Computed values

Compound  Space group  Case  Method  Remark  Computed band gap Eg [eV]  measured
MoWS2Se2  P-6m2, #187  -  GW (G₀W₀@PBE)  doubtful  1.0  MoWS2Se2 (alloy, P63/mmc): optical gap = 1.74 eV (nanostructure, UV-Vis absorbance)
WMoSe4  -  sheet  DFT-PBE  -  1.6  -
SiO2  Ima2, #46  -  DFT-PBE  -  5.6  SiO2 (amorphous): band gap = 8.8 eV (photoconductivity threshold taken as the gap)
InTe  Immm  -  WC  -  0.0  InTe (tetragonal TlSe-type, I4/mcm): band gap = 0.4 eV (77 K, scanning tunnelling spectroscopy)
K6ZnS4  P63mc  on the lattice of K6ZnSe4  HSE06@PBE  -  2.7  -
NiSi2  Fm-3m, #225  -1.5% biaxial strain in the (001) plane  DFT-PBE  -  0.0  -
SiSn  P63mc, #186  at 4 GPa  HSE06@PBE  -  1.0  -
CdAl2HfO6  P-3m1  -1.5% biaxial strain in the (0001) plane  DFT (LDA)  -  1.5  -
Cd7Li  P-6m2, #187  -  DFT-PBE  -  0.0  -
Mo4SeTe7  Pm, #6  +3% biaxial strain in the (001) plane, other dimensions held  HSE06@PBE  -  0.9  -
LiPSe2  Cc, #9  -  PBE+D3  -  0.9  -
InRbCs2F6  Fm-3m, #225  -  HSE06@PBE  -  7.4  -
Cd3MgS2Se2  P3m1, #156  on the lattice of MgZn3S2Se2  HSE06@PBE  -  2.2  -
AlAgTe2  I-42d, #122  -  DFT-HSE06  -  2.1  band gap = 2.35 eV (chalcopyrite)
MnV3NbTa  R3m, #160  -  DFT-PBEsol  -  0.0  -
PtRuGeSi  Pmn21, #31  -  DFT (LDA)  -  0.0  -
MoW2Nb2  I4/mmm, #139  -  SCAN  -  0.0  -
Zn3Mg2O5  Cm, #8  +2.4% biaxial strain in the (001) plane, other dimensions held  DFT-r2SCAN  -  2.0  Zn0.6Mg0.4O (alloy, wurtzite, P63mc): optical gap = 4.35 eV (film, 298 K, direct-gap plot, excitonic edge, barrier layer, optical transmittance)
HgBaF4  R-3m, #166  at 8 GPa  PBE0@PBE  -  5.3  -
GeSiN2O  P21, #4  +1.5% biaxial strain in the (010) plane  HSE06@PBE  -  5.2  -
ZrWO5  I4mm  -  DFT-PBEsol  -  1.4  -
NbO2  I41/amd, #141  -  DFT-HSE06  -  0.0  NbO2 (I41/a): band gap = 0.88 eV
InGa5N6  Cm  -  HSE06@PBE  -  2.2  -
antifluorite PtK2Br6  -  +2.4% shear strain between [110] and [001]  TASK  -  1.7  -